Calculated properties

SCAN gives orthorhombic O4 Si1 Sn1 (Pnc2) (remark: doubtful: it includes the strain energy of another functional's geometry) a heat of formation of -2.28 eV atom⁻¹.
DFT-r2SCAN gives rhombohedral Ge1 Mn1 Se3 (R3) (remark: not the ground state) a magnetization M of 0.00 μB per atom.
DFT-PBE gives monoclinic Ge1 O4 Si1 (P2₁) (+1.5% (001) biaxial strain) a V/N of 15.9 Å^3/atom.
SevenNet-0 (machine-learned potential) gives rhombohedral Bi1 Li2 Nb1 O6 (R3̄) ((0001) biaxial strain, ε_∥ = +4.5%, ε_⊥ = 0) a strain energy per atom of 30.71 meV per atom and a mean in-plane stress (negative in compression) of 8.427 GPa.
DFT-PBEsol predicts that orthorhombic zirconium germanate (ZrGeO₄) (Cmmm) (under 1.5 GPa) has a static dielectric constant of 23.8.
GFN1-xTB (tight binding) gives Ga8SnGeO16 (P-1) (-1% biaxial strain in the (010) plane) a V/N of 11.4 Å^3/atom.
HSE06@PBE gives monoclinic Mo4 S1 Se6 Te1 (Pm) (+3% strain applied along the [010] axis) a calculated VBM–CBM gap of 1.02 eV.
DFT-PBE predicts that hexagonal Al3 Cu3 Rh2 (P6̄m2) has a V/N of 14.6 Å^3/atom.
SCAN predicts that monoclinic Hf1 Mo2 N4 W1 (P2/m) (under 8 GPa) has an average DOS within approximately ±0.2 eV of the Fermi level of 0.421 states/eV per atom.
r²SCAN+D3(BJ) gives rhombohedral lithium tantalate (LiTaO₃) (R3̄c) a V/N of 10.5 Å^3/atom. Measurements on LiTaO3 (R3c) find a volume of 10.56 Å³/atom (diffraction).
DFT-PBEsol gives trigonal C2 Si1 Ti1 (P3m1) an electron effective mass m* of 0.46 m₀.
DFT-PBEsol gives tetragonal Ba2 Ca2 Cu3 Hg1 O8 (P4/mmm) a V/N of 14.7 Å^3/atom.